Simulation summary

When rhombohedral perovskite CsGeI3 (biaxially strained by +1% in the (11-20) plane, cell otherwise fixed) is calculated with HSE06@PBE, the calculated Eg is 1.14 eV. In the lab, unstrained CsGeI3 (R3m) shows a band gap of 1.63 eV.
We ran SCAN on K5NaSe3 (space group P-62m, #189) and found that its calculated smallest valence-to-conduction band gap at the same k-point is 1.582 eV.
When GaCl2 (space group Pnna, #52) (-1.5% isotropic strain within the (001) plane) is calculated with PBE, the calculated Eg is 3.41 eV.
When WTiSi2 (space group Pmc2_1, #26) (biaxially strained by +3% in the (001) plane, cell otherwise fixed) is calculated with PET-OMat-S (machine-learned potential), the energy relative to the unstrained structure is 32.90 meV atom⁻¹ and the average in-plane stress (tensile positive) is 11.26 GPa.
When Sr2SnTiO6 (space group Fm-3m, #225) (at p = 10 GPa) is calculated with PBEsol, the lattice parameter a is 7.823 angstrom, the crystal density is 6.073 g/cm^3, the mean nearest-neighbour distance is 2.090 angstrom, the minimum distance from Sr to its nearest neighbors is 2.766 angstrom, the d_max from Sr to its first coordination shell is 2.766 angstrom and the ΔV/V is -5.085 %.
When K2Ge2Si2O7 (space group P-3m1, #164) is calculated with SevenNet-0 (machine-learned potential), the ΔEf is -2.24 eV/atom.
When Sc2LaAlO6 (space group R3, #146) is calculated with r2SCAN, the bulk modulus K is 170 GPa.
We ran r2SCAN on Sc5InN6 (space group P2/m, #10) (ε = +2% along [010], all other strain components zero) and found that its effective mass of electrons is 0.33 mₑ.
When SiSn (space group R-3m) (-1% biaxial strain in the (11-20) plane) is calculated with GFN1-xTB (tight binding), the V/N is 27.0 Å3/atom.
When PtCuAl2 (space group P2/m, #10) is calculated with PBEsol, the V/N is 14.0 Å3/atom.
When Sc2GaAlO6 (space group Cm, #8) (at p = 2.5 GPa) is calculated with PBE, the effective mass of electrons is 0.48 mₑ.
When a nanosheet of GeBiSbTe4 is calculated with PBE, the EA is 4.22 eV.